First-principles data

formula	space group	case	theory	remark	result	experimental value
Ta2SnS6	C2/m	-	rev-vdW-DF2	-	volume 20 Å³/atom	-
GaInO3	#8	-	PET-OMat-S+D3(BJ) (machine-learned potential)	-	volume 12 Å³/atom	GaInO3 (P63/mmc): volume 11.42 Å³/atom (diffraction)
NiAs-type MoN	-	-	GGA-PBEsol	-	density of states within about 0.2 eV of the Fermi level 0.794 states/eV per atom; mean Fermi velocity 3.686 10⁵ m/s	-
W3NbS8	#44	-	PBE+D3(BJ)	-	energy of formation -1.0 eV/atom	-
Zn2Cd4S5Te	#156	-	revPBE	-	volume 26 Å³/atom	-
VTaO5	#11	-1% equibiaxial strain in (100)	GGA-PBE	-	computed smallest direct gap 1.846 eV	-
GaIn5P6	#156	-	PET-OMat-S+D3(BJ) (machine-learned potential)	-	elastic constant C44 27.73 GPa; Poisson's ratio (Hill average) 0.296; Vickers hardness (empirical estimate) 4.787 GPa; longitudinal speed of sound in a polycrystal 4.852 km/s; transverse speed of sound in a polycrystal 2.610 km/s; elastic Debye temperature 298.0 K	-
SnSi7	#215	-1% equibiaxial strain in (001)	GGA-PBE	without LO-TO splitting	top optical phonon 477 cm-1	-
Cs2LiInCl6	P4/mmm	+1.6% biaxial strain in the (001) plane	GGA-PBE	-	mean electron mass 0.65 m_e	-
orthorhombic GeS	#62	-1.5% equibiaxial strain in (100)	GLLB-SC	-	computed band gap 1.4 eV	unstrained GeS (orthorhombic, Pnma): band gap 1.65 eV (direct)
Ta3CB2	#38	-	MACE-MPA-0 (machine-learned potential)	-	bulk modulus 215 GPa	-
CaBaHf2O6	Amm2	-	HSE06@PBE	-	computed band gap 5.6 eV	-